Simulation summary

TaGeSi (I4mm) was studied in PBEsol, where its resistivity from phonons at 300 K (in the basal plane) equals 9.040 μΩ cm, its resistivity from phonons at 300 K (along c) equals 12.40 μΩ cm, its electron-phonon coupling constant λ equals 0.272 and its electrons' mean free path at 300 K equals 13.83 nm. In experiments on TaGeSi (P6222), the resistivity is 60 μΩ cm (298 K).
Within PBEsol, ZrRuRhGa (F-43m) (+2.25% shear strain between [110] and [001]) is found to have a lowest optical phonon at the zone centre (negative if imaginary) of 173.6 cm⁻¹.
Within r²SCAN+rVV10, CaNi₂Si (calcium nickel silicide) (Pmmn) (same cell size and shape as BaNi₂Si) is found to have a density of states within about 0.2 eV of the Fermi level of 0.450 states/eV per atom.
Within rSCAN, BaMgAg (I4/mmm) is found to have a density of states within about 0.2 eV of the Fermi level of 0.749 states/eV per atom.
Within PET-OMat-S (machine-learned potential), YAgSSe (Cmm2) (+2.25% uniaxial strain along [010]) is found to have an energy relative to the unstrained cell of 2.906 meV/atom and a uniaxial stress, positive in tension of 1.753 GPa.
CsK2Cl3 (P-3m1) was studied in HSE06, where its volume equals 35.5 Å³/atom.
Al₃PAs₂ (P3m1) (+2.4% equibiaxial strain in (0001)) was studied in PET-OMat-S+D3(BJ) (machine-learned potential), where its volume equals 22.7 Å³/atom.
Within r²SCAN+rVV10, NbWSSe₃ (P3m1) (remark: doubtful: it includes the strain energy of another functional's geometry) is found to have an energy of formation of -0.87 eV/atom.
Within r²SCANh, ordered Ga₀.₇₅Al₀.₂₅Sb (P4̄3m) (at 8 GPa) is found to have a calculated band gap of 1.36 eV.
intermetallic Sc₄HfTaCo₆ (I4/mmm) was studied in PBEsol, where its volume equals 14.7 Å³/atom.
Within LDA, wurtzite aluminum arsenide (P6₃mc) (+1.2% [0001] uniaxial strain) is found to have a calculated band gap of 1.51 eV. Measurements on unstrained AlAs (F-43m) find a band gap of 2.16 eV.
Within r²SCAN+D3(BJ)-ATM, CdSiF6 (R-3) is found to have a volume of 12.0 Å³/atom.